Simulation summary

Compound  Space group  System  Method  Remark  Result  experiment
CaPb2BrCl5  Cm  -  r²SCAN+rVV10  -  cell volume per atom 29.5 Å^3/atom  -
Al5AsSb4  R3m, rhombohedral  at a pressure of 3 GPa  r²SCAN+D3(BJ)  -  cell volume per atom 26.5 Å^3/atom  -
inverse Heusler Mn2FeGa  F-43m, cubic  (001) in-plane biaxial strain of -2%  HSE12  -  magnetic moment per atom 2.91 μB per atom  unstrained Mn2FeGa (tetragonal Heusler (D0_22-type), I4/mmm): saturation moment per atom 0.1775 μB (5 K, magnetometry)
Cu3TaS4  P-43m  -  HSE  -  cell volume per atom 19.2 Å^3/atom  -
Lu2InGaN4  Amm2, orthorhombic  -  r²SCAN  without LO-TO splitting  highest optical phonon frequency at Γ 618 cm⁻¹  -
Sr2PbS3  P-3m1  -  PET-OMat-S (machine-learned potential)  -  formation energy from the elements -1.62 eV/atom  -
hexagonal tungsten carbide  -  uniaxial strain ε = +2.4% along [0001]  HSE12+SOC  -  calculated band gap 0.00 eV  unstrained WC (P-6m2): band gap 0 eV (a metal, no gap)
NaScPb2O6  R3, rhombohedral  (10-10) in-plane biaxial strain of +1%  GGA-PBEsol  -  calculated band gap 0.95 eV  -
YInSc2Ga2N6  Cm  -  r²SCAN  -  harmonic mean of the directional hole effective masses 1.541 m_0  -
Ge2TiCl8  C2/m  -  r²SCAN+rVV10  doubtful  lowest optical phonon frequency at Γ (imaginary shown as negative) -96.35 cm⁻¹  -
Cd4Zn2STe5  P3m1  -  PET-OMat-S+D3(BJ) (machine-learned potential)  -  lowest optical phonon frequency at Γ (imaginary shown as negative) 18.23 cm⁻¹  -
Pt2CuGa  Fmmm, orthorhombic  -  r²SCAN  -  average DOS within approximately ±0.4 eV of the Fermi level 0.238 states/eV per atom  -
Ba2Sc2Si2O  I4/mmm, tetragonal  -  SevenNet-l3i5 (machine-learned potential)  without LO-TO splitting  highest optical phonon frequency at Γ 324 cm⁻¹  -
MgZn2O3  Cmc2_1, orthorhombic  -  r²SCAN  -  theoretical density 4.760 g/cm^3; average nearest-neighbor distance 1.966 angstrom; cell parameter a 9.732 angstrom; unit cell dimension b 5.619 angstrom; lattice constant c 5.182 angstrom; ⟨dNN⟩ (O site, 4-fold coordination) 1.973 angstrom  -
CaMgLa2  Pmm2, orthorhombic  -  r²SCAN+SOC  -  cell volume per atom 34.3 Å^3/atom  -
indium monosulfide  Pnnm, orthorhombic  (100) in-plane biaxial strain of -1%  r²SCAN  -  calculated min. direct gap 2.188 eV  unstrained InS (orthorhombic, Pnnm): smallest direct gap 2.58 eV (single crystal, 10 K, optical absorption)